DFT results

| Compound | Symmetry | System | Functional | Remark | Volume [Å³ per atom] | expt. |
|---|---|---|---|---|---|---|
| monoclinic NiPdPt<sub>2</sub>Si<sub>4</sub> | Pm | external pressure of 5 GPa | MACE-MPA-0 (machine-learned potential) | - | 14.0 | - |
| trigonal CGeSi<sub>2</sub> | P3m1 | - | PET-OMat-S (machine-learned potential) | - | 15.3 | - |
| tetragonal CoO | I-4m2 | - | PBEsol | - | 10.5 | CoO (Fm-3m): volume = 9.68 Å³/atom (diffraction) |
| 4H-BaO<sub>3</sub>Ru | - | - | PET-MAD-S 1.6 (machine-learned potential) | - | 13.4 | BaO3Ru (R-3m): volume = 13.78 Å³/atom (diffraction) |
| monoclinic Cr<sub>3</sub>Se<sub>4</sub> | C2/m | spins antiparallel between neighbouring (010) planes | PBEsol | - | 17.6 | - |
| GaB4N5 | R3m | +2% biaxial strain in the (10-10) plane | PET-OMat-S (machine-learned potential) | - | 7.2 | - |
| rhombohedral AgAu<sub>3</sub>O<sub>2</sub> | R-3m | biaxial ε<sub>∥</sub> = +0.75%, (0001) plane | revPBE | - | 18.9 | - |
| hexagonal Mg<sub>7</sub>Ti | P-6m2 | - | EAM (force field) | - | 21.7 | - |
| trigonal SSeSn | P3m1 | biaxial ε<sub>∥</sub> = +1.2%, (0001) plane | rev-vdW-DF2 | - | 24.9 | - |
| hexagonal GaLi<sub>2</sub> | P-62m | - | PBEsol | doubtful | 15.7 | GaLi2 (Cmcm): volume = 15.83 Å³/atom (diffraction) |
| Cs2AgSbCl6 double perovskite | Fm-3m | +3% biaxial strain in the (001) plane | PET-OMat-S (machine-learned potential) | - | 32.9 | unstrained Cs2AgSbCl6 (Fm-3m): volume = 30.32 Å³/atom (213 K, diffraction) |
| orthorhombic NbP<sub>2</sub>Ta | Pmm2 | - | PBEsol | - | 15.6 | - |
| monoclinic Mo<sub>2</sub>N<sub>5</sub>W<sub>3</sub> | Cm | biaxial ε<sub>∥</sub> = +0.5%, (100) plane | r2SCAN | - | 10.2 | - |
| monoclinic Pb<sub>2</sub>SSe<sub>5</sub>Sn<sub>4</sub> | Cm | ε_[001] = -0.5%, uniaxial | PBE | - | 28.2 | - |
| orthorhombic Cu<sub>3</sub>Mg<sub>2</sub>O<sub>5</sub> | Imm2 | - | PBEsol | - | 11.4 | - |
| rhombohedral CN<sub>3</sub>Ti<sub>2</sub>Zr<sub>2</sub> | R-3m | biaxial ε<sub>∥</sub> = +1.5%, (0001) plane | MACE-MPA-0 (machine-learned potential) | - | 11.3 | - |
| Rh | - | - | PBEsol | - | 13.6 | volume = 13.75 Å³/atom (diffraction) |
| ordered InGa0.5Al0.5Se3 | R3, No. 146 | - | PET-MAD-S 1.6 (machine-learned potential) | - | 23.3 | - |
| cubic RuSi<sub>2</sub> | Fm-3m | - | PET-MAD-S 1.6 (machine-learned potential) | - | 14.8 | - |
| rhombohedral Cr<sub>3</sub>Si<sub>4</sub>Ta | R3 | ε_[0001] = +2%, uniaxial | PET-OMat-S (machine-learned potential) | - | 13.3 | - |
| CoFe2Ni | Pmm2 | - | PBE | - | 11.4 | - |
| rhombohedral AsB<sub>2</sub>N | R3m | - | AM05 | - | 9.7 | - |
| trigonal N<sub>3</sub>Sc<sub>2</sub>V | P-3m1 | ε_[11-20] = +3.6%, uniaxial | PET-OMAD-S (machine-learned potential) | - | 10.2 | - |
| orthorhombic B<sub>3</sub>N<sub>4</sub>Sc | Pmm2 | - | PBE+D3(BJ) | - | 10.0 | - |